DFT results

We ran r2SCAN on AuZnH₂ [P4/mmm] and found that its mean atomic volume is 12.6 Å³ per atom.
When HfTi₃S₇Se [P3m1] (under 4.5 GPa) is calculated with PBE+D3(BJ), the mean atomic volume is 17.7 Å³ per atom.
When NiTi [P2₁/m] (-1.5% equibiaxial strain in (010)) is calculated with r2SCAN, the mean atomic volume is 13.3 Å³ per atom. In experiments on unstrained NiTi (P21/m), the volume is 13.69 Å³/atom (diffraction).
We ran LDA on H₂InFeO₄ [Pm] and found that its mean atomic volume is 9.5 Å³ per atom.